HSE12 run on Pd4Au5, (001) film, about 12 Å thick ({100} on the underlying cubic axes), with Zn for the outermost Au finished: calculated band gap = 0.00 eV
evGW@r2SCAN run on monoclinic BiGeO5Sb (Cm) finished: calculated band gap = 4.08 eV
HSE06 run on (100)-oriented tetragonal La4Sn3Y surface (I4/mcm), 12.4 Å thin film finished: calculated band gap = 0.00 eV
r2SCAN run on (101)-oriented tetragonal Ir5Sc4Ti surface (P4/mmm), 12.2 Å thin film finished: calculated band gap = 0.00 eV
TM run on monoclinic Se4VZr (P2/m), nanosheet, 1-layer-thick film finished: calculated band gap = 0.00 eV
HSE06 run on tetragonal ordered GaP0.8Sb0.2 (I-4) finished: calculated band gap = 2.01 eV
HSE06 run on vanadium(II) oxide, (11-20)-oriented film, approx. thickness 9 Å, S instead of the outermost O finished: calculated band gap = 0.00 eV
r2SCAN run on monoclinic HfMnSi2Zr (C2/m) finished: calculated band gap = 0.00 eV
HSE06 run on (100)-oriented tetragonal Ga2IrRuSr surface (I-4m2), 8.5 Å thin film finished: calculated band gap = 0.00 eV
HSE12s run on orthorhombic gallium(III) arsenate (C2221) finished: calculated band gap = 5.88 eV
HSE06 run on (11-20)-oriented trigonal Cd2Se3Zn surface (P3m1), 6.3 Å thin film finished: calculated band gap = 2.47 eV; vs expt.: bulk Cd2Se3Zn (alloy, P63mc): band gap 1.99 eV (295 K, photoluminescence)
HSE06 run on (010)-oriented orthorhombic IrNiY2 surface (Amm2), 5.8 Å thin film finished: calculated band gap = 0.00 eV
EV93 run on orthorhombic SrTe4Y2 (Cmcm) finished: calculated band gap = 0.75 eV
SCAN+rVV10 run on (100)-oriented tetragonal AlBaGa surface (P4/nmm), 11.1 Å thin film finished: calculated band gap = 0.00 eV
HSE06 run on hexagonal CdEuPb (P63mc) finished: calculated band gap = 0.00 eV
v2-sregTM run on hexagonal Ca2Pd6Sb3 (P-62m) finished: calculated band gap = 0.00 eV
HISS run on tetragonal cadmium silicon diphosphide (I-42d) finished: calculated band gap = 2.28 eV; vs expt.: band gap 2.1 eV (chalcopyrite, 300 K)
HISS run on (110)-oriented tetragonal AuNbRh surface (I4mm), 11.9 Å thin film finished: calculated band gap = 0.00 eV
HSEsol run on MgCd3SSe3 (Cm), (010) surface, 4.2 Å film finished: calculated band gap = 3.29 eV
HLE16 run on monoclinic ordered ZrPtSn0.25Ge0.25Si0.5 (Pm) finished: calculated band gap = 0.98 eV
HSE12s run on (10-10)-oriented hexagonal CaHgSn surface (P63mc), 16.6 Å thin film finished: calculated band gap = 0.00 eV
LDA (VWN) run on cubic ordered Ba0.75Ca0.25O (Pm-3m) finished: calculated band gap = 1.92 eV
HSE06+D3 run on ScAgP2Se6 (P-31c), sheet, 3 layers (remark: doubtful: the cell may not be fully relaxed) finished: calculated band gap = 2.63 eV
GW (G₀W₀@PBEsol) run on orthorhombic N2STi2 (Cmc21) finished: calculated band gap = 2.68 eV
HISS run on (100)-oriented monoclinic As3B5Sb2 surface (C2), 15.7 Å thin film finished: calculated band gap = 0.95 eV
HSE06 run on (110)-oriented monoclinic Bi2Br2MgMnS4 surface (C2/m), 11.1 Å thin film (remark: not the ground state) finished: calculated band gap = 2.36 eV
HSE06 run on (110)-oriented tetragonal InMg2Y3 surface (P4/mmm), 10.6 Å thin film finished: calculated band gap = 0.00 eV
HSE06 run on CuAu3In8 (P422) finished: calculated band gap = 0.00 eV
HSE06 run on (100)-oriented tetragonal Ga2Mn5Zn surface (I4/mmm), 9.4 Å thin film finished: calculated band gap = 0.00 eV
HSE06 run on (11-20)-oriented rhombohedral AcCsS2 surface (R3m), 6.6 Å thin film finished: calculated band gap = 2.79 eV
PBEsol run on orthorhombic ordered Ba0.75Sr0.25 (Cmcm) finished: calculated band gap = 0.00 eV
HSE12 run on (110)-oriented orthorhombic Cu2GeHgS2Se2 surface (Fmm2), 14.0 Å thin film finished: calculated band gap = 0.58 eV